Calculated properties

Q: What does DFT-PBEsol give for BaSiV2O8 [P-3m1]?
A: The average ε<sub>∞</sub> is 3.798, the directionally averaged long-wavelength refractive index is 1.949 and the n<sub>e</sub> − n<sub>o</sub> is -0.087.

Q: What does HSE06+D3 give for monoclinic C<sub>5</sub>H<sub>8</sub>NO<sub>3</sub>PTe [P2<sub>1</sub>/c, monoclinic]?
A: The calculated band gap is 2.68 eV.

Task: estimate the mBEEF result for L12 Rh<sub>3</sub>Ta [Pm-3m, cubic].
Answer: density of states within about 0.2 eV of the Fermi energy 0.422 states/eV per atom and average Fermi velocity 5.958 10⁵ m/s

Q: What does SevenNet-l3i5 (machine-learned potential) give for tetragonal Al<sub>2</sub>AuCo<sub>2</sub>FeTi<sub>2</sub> [P-4m2, tetragonal] (remark: not the ground state; doubtful: it relaxed to a cell whose proportions differ from the given one's by over 8%)?
A: The modulus of rigidity (Hill average) is 45.57 GPa, the E<sub>VRH</sub> is 123.8 GPa, the elastic stiffness c11 is 220.2 GPa, the elastic stiffness c12 is 91.92 GPa, the elastic stiffness c13 is 128.0 GPa and the elastic stiffness c33 is 179.6 GPa.

Q: What does DFT-HSE06 give for tetragonal PuSbTe [P4/nmm, tetragonal]?
A: The net magnetic moment μ is 1.66 μ_B/atom.

Q: What does r2SCAN-L give for Zr3Pt2NiGe3 [P3m1] (on the lattice of Ti3Pt2NiGe3)?
A: The reciprocal of the direction-averaged inverse hole effective mass is 0.565 m_0.

Task: estimate the DFT-HSE06 result for rhombohedral Al<sub>3</sub>BN<sub>5</sub>Sc [R3m, rhombohedral].
Answer: calculated direct band gap 4.341 eV

Task: estimate the DFT-r2SCAN result for monoclinic Au<sub>4</sub>BaPb<sub>4</sub>Sr<sub>3</sub> [C2/m, monoclinic] (constrained to the BaSr<sub>3</sub>Au<sub>4</sub>Sn<sub>4</sub> lattice).
Answer: density of states within about 0.4 eV of the Fermi energy 0.516 states/eV per atom

Task: estimate the SevenNet-0 (machine-learned potential) result for pyrite-type PtP2 [Pa-3].
Answer: volume per atom 15.9 Å^3/atom
As measured, it has a volume of 15.40 Å³/atom (diffraction).

Task: estimate the MACE-MPA-0 (machine-learned potential) result for InAl3NAs3 [Pmm2].
Answer: θ<sub>D</sub> from the mean sound velocity 306.4 K

Q: What does DFT-HSE06 give for cubic H<sub>6</sub>Li<sub>2</sub>Pt [Fm-3m, cubic] (+2% uniaxial deformation along [110], cell otherwise fixed)?
A: The calculated band gap is 3.88 eV.

Q: What does DFT-r2SCAN give for scheelite-type GeO<sub>4</sub>Zr (ε<sub>biax</sub> = -0.5% in the (001) plane)?
A: The average electron effective mass is 1.00 m_0.

Q: What does DFT-r2SCAN give for trigonal O<sub>6</sub>SrTeZr [P312, trigonal] (external pressure of 6 GPa)?
A: The optical transition energy (median) is 9.981 eV.

Q: What does PET-MAD-S 1.6 (machine-learned potential) give for Te-I (remark: doubtful: it relaxed to a cell whose proportions differ from the given one's by over 8%)?
A: The minimum optical phonon frequency ω<sub>min</sub> at the Γ point (imaginary modes negative) is 83.61 cm-1.

Task: estimate the DFT-r2SCAN result for tetragonal AuRh<sub>4</sub>Sn<sub>3</sub> [P4/mmm, tetragonal].
Answer: formation energy from the elements -0.30 eV per atom

Task: estimate the DFT-HSE06 result for In4Si3GeO14 [R-3m].
Answer: ρ 6.514 g cm⁻³, average nearest-neighbour interatomic distance 1.871 angstrom, a-axis length 6.654 angstrom, unit-cell edge length c 16.76 angstrom and d<sub>avg</sub> (In site to first-shell neighbours) 2.284 angstrom

Q: What does PET-OMat-S (machine-learned potential) give for tetragonal BeCdSeTe [P-4m2, tetragonal]?
A: The volume per atom is 25.9 Å^3/atom.

Q: What does SevenNet-l3i5 (machine-learned potential) give for cubic Al<sub>3</sub>Co<sub>8</sub>Mg<sub>4</sub>Si [Pm-3m, cubic]?
A: The volume per atom is 12.1 Å^3/atom.

Task: estimate the DFT-HSE06 result for monoclinic GeSn<sub>2</sub>Te<sub>3</sub> [C2/c, monoclinic].
Answer: calculated band gap 0.27 eV

Q: What does DFT-PBEsol give for cubic Ni<sub>3</sub>Pb [Pm-3m, cubic]?
A: The density of states within about 0.2 eV of the Fermi energy is 0.712 states/eV per atom and the average Fermi velocity is 1.366 10⁵ m/s.

Q: What does DFT-PBEsol give for tetragonal B<sub>2</sub>MgSe<sub>4</sub> [I4/m, tetragonal] (constrained to the MgB<sub>2</sub>S<sub>4</sub> lattice)?
A: The modulus of rigidity (Hill average) is 30.04 GPa, the E<sub>VRH</sub> is 79.93 GPa, the elastic stiffness c11 is 106.2 GPa, the elastic stiffness c12 is 69.04 GPa and the elastic stiffness c13 is 45.11 GPa.

Q: What does GW (G0W0@r2SCAN) give for tetragonal O<sub>2</sub>Sn [I4/m, tetragonal] (shear strain of +3.38% between the [100] and [001] directions)?
A: The calculated direct band gap is 3.991 eV.
Experiment gives unstrained O2Sn (P42/mnm) a band gap of 3.6 eV (bulk).

Q: What does PBEsol+SOC give for hexagonal FeS [P-6m2, hexagonal] (external pressure of 3 GPa) (remark: not the ground state)?
A: The density of states within about 0.2 eV of the Fermi energy is 0.984 states/eV per atom, the highest spin moment of any atom is 1.968 Bohr magnetons and the maximum absolute site-resolved orbital moment m<sub>orb</sub> is 0.038 Bohr magnetons.
Experiment gives FeS (P-62c) at ambient pressure an ordered moment of 3.21 μB (for Fe).

Task: estimate the DFT-r2SCAN result for tetragonal HfIn<sub>5</sub>Rh [P4/mmm, tetragonal].
Answer: density of states within about 0.2 eV of the Fermi energy 0.374 states/eV per atom, modulus of rigidity (Hill average) 36.71 GPa, E<sub>VRH</sub> 97.49 GPa, elastic stiffness c11 154.2 GPa, elastic stiffness c12 50.29 GPa and elastic stiffness c13 72.80 GPa

Q: What does GLLB-SC give for rhombohedral B<sub>4</sub>CCl<sub>6</sub>O [R3m, rhombohedral] (shear strain of +4.5% between the [11-20] and [0001] directions) (remark: doubtful)?
A: The reciprocal of the direction-averaged inverse hole effective mass is 5.156 m_0.

Q: What does HSE06@PBE give for tetragonal MgNaSb [P4/nmm, tetragonal] (-2% [110] uniaxial strain)?
A: The calculated band gap is 1.54 eV.

Task: estimate the DFT-r2SCAN result for Mo2Re2FeCoGa2 [P-4m2] (remark: doubtful: it includes the strain energy of another functional's geometry).
Answer: formation energy from the elements 0.09 eV per atom

Task: estimate the DFT-HSE06 result for trigonal Ge<sub>2</sub>NZr<sub>6</sub> [P-31m, trigonal] (ε<sub>biax</sub> = -1% in the (11-20) plane).
Answer: volume per atom 20.2 Å^3/atom

Task: estimate the PET-OMAD-S (machine-learned potential) result for cubic GaIrSrTi [F-43m, cubic].
Answer: modulus of rigidity (Hill average) 15.40 GPa, E<sub>VRH</sub> 44.17 GPa, elastic stiffness c11 144.8 GPa, elastic stiffness c12 95.48 GPa, elastic stiffness c44 11.12 GPa and isotropic Poisson ratio (VRH) 0.434

Task: estimate the PBEsol+DMFT result for cubic Co<sub>3</sub>Pt [Pm-3m, cubic] (-2.4% (110) biaxial strain, out-of-plane dimension fixed).
Answer: largest persistent d-electron local moment in the paramagnet 0.721 Bohr magnetons, largest instantaneous d-shell moment m<sub>inst</sub> 1.608 Bohr magnetons and ratio of the quasiparticle effective mass to the band mass 2.038

Task: estimate the LAK result for orthorhombic Mo<sub>2</sub>Si<sub>4</sub>TaTi [Pmm2, orthorhombic] (remark: doubtful: it includes the strain energy of another functional's geometry).
Answer: formation energy from the elements -0.22 eV per atom

Task: estimate the DFT-PBEsol result for rhombohedral C<sub>2</sub>CaO<sub>6</sub>Sn [R-3, rhombohedral].
Answer: volume per atom 13.0 Å^3/atom